Computed values

Ni2LuB2C in I4/mmm by PBE → lattice constant a 3.470 Å, lattice constant c 10.558 Å [experiment: a = 3.464, c = 10.631 Å (diffraction)]